DFT results

Crystal  Symmetry  Case  Theory  Remark  Result  expt.
Hf3NbC4  R-3m  -  MACE-MPA-0 (machine-learned potential)  -  cell volume per atom 12.2 Å3/atom  -
CuTaS3  Pnma, No. 62  biaxial ε∥ = -1.2%, (001) plane  DFT-PBEsol  -  cell volume per atom 18.8 Å3/atom  unstrained CuTaS3 (Pnma): volume 19.80 Å³/atom (diffraction)
K4PtNiH4  P4/mmm, No. 123  -  MACE-MPA-0+D3(BJ) (machine-learned potential)  -  Voigt–Reuss–Hill shear modulus 9.01 GPa; Hill Young's modulus EH 23.04 GPa; C11 28.67 GPa; C12 17.55 GPa; C13 7.53 GPa; C33 34.24 GPa  -
YTiO3  Pm-3m, No. 221  -  DFT (LDA)  without LO-TO splitting  ω_max(Γ) 749 1/cm  YTiO3 (Pnma): highest zone-centre phonon 650 cm⁻¹ (single crystal, 80 K, polarized Raman scattering)
In4PAs3  I-42m, No. 121  -  GFN1-xTB (tight binding)  without LO-TO splitting  ω_max(Γ) 324 1/cm  -
GaAlNAs  P3m1, No. 156  -  DFT-r2SCAN  -  lowest optical-branch frequency at the BZ center (negative for an imaginary mode) 91.14 1/cm  -
RuCoSi4  R-3m, No. 166  at a pressure of 6 GPa  DFT-PBEsol  -  N(E) within ~0.2 eV of EF 0.347 states/eV per atom  -
Cu3SbS4  I-43m, No. 217  -  DFT-HSE06  -  theoretical VBM–CBM gap 1.38 eV  Cu3SbS4 (I-42m): optical gap 0.9 eV (roughly, at room temperature, by diffuse reflectance, on a polycrystal)
Hf2GeSiO8  P3m1, No. 156  -  PBE0@PBE  -  theoretical Eg^dir 6.313 eV  -
ScCo3B2  P6/mmm, No. 191  biaxial ε∥ = -0.75%, (11-20) plane  DFT-PBE  -  cell volume per atom 10.1 Å3/atom  unstrained ScCo3B2 (P6/mmm): volume 10.23 Å³/atom (diffraction)
Ba2SrTi3O9  P4/mmm, No. 123  -  DFT-r2SCAN  -  cell volume per atom 12.5 Å3/atom  -
Ba2ScNbO6  P4/mmm, No. 123  using the Sr2ScNbO6 cell parameters  DFT-PBEsol  -  theoretical VBM–CBM gap 0.54 eV  -